DFT results

formula; space group; experimental value; method; remark; calculated VBM–CBM gap [eV]
hexagonal LuYO3; P63/mmc; -; HSE06; -; 4.8
tetragonal Re2GaAlSi2; P4mm; -; HSEsol; -; 0.8
orthorhombic ZnAlAsSe; Pmn21; -; HSE06; -; 2.5
orthorhombic WBO4; Amm2; -; HSE06; -; 1.9
orthorhombic Mg6NbO8; Pmma; -; r2SCAN; -; 0.7
tetragonal Ba3BO4F; I4/mcm; -; r2SCAN; -; 3.9
Sr2Hf7O16; R-3; -; DD-r²SCANH with spin-orbit coupling; -; 7.1
hexagonal BiNb3S6; P6322; -; HSE06; without spin-orbit coupling; 0.3
rhombohedral LaY3Ge3; R3c; -; HSEsol; -; 0.0
rhombohedral GeSi2Sb; R-3m; -; HSE06; -; 0.7
orthorhombic SrB2O4 (strontium metaborate); Pccn; -; r²SCAN0; -; 8.4
trigonal Pr3HfAs2F7; P-3m1; -; HSE06; 4f levels left out; 0.6
hexagonal CaBe3O4; P-62c; -; r2SCAN; -; 4.4
monoclinic Rb3Ge2Br7; P21/c; -; HSE06; -; 3.6
tetragonal TiV4C; I4/mmm; -; PBEsol; -; 0.0
rocksalt germanium selenide; Fm-3m; GeSe (orthorhombic, Pnma): band gap = 1.16 eV; HSEsol; -; 0.0
rhodium(III) oxide(II); -; Rh2O3 (Rh2O3-I, corundum, R-3c): optical gap = 1.22 eV (indirect, weak transition near 830 nm, reflectance); HSE06; -; 2.5
θ-aluminum fluoride; -; AlF3 (R-3c): band gap = 11.0 eV (approximate value); r2SCAN; -; 8.6
orthorhombic RuTeSe; Pmn21; -; HSE06; -; 1.3
SnAs2Te4; R-3m; -; HSE06+D3; -; 0.3
MoAlSi; P3112; -; PBEsol; -; 0.0
ilmenite-type TiSnO3; R-3; band gap = 1.82 eV (powder, diffuse reflectance); r²SCANh; -; 2.1
orthorhombic TiGe7O16; Cmmm; -; HSE06; -; 3.3
orthorhombic HgZn2Se3; Imm2; -; HSE06; -; 1.4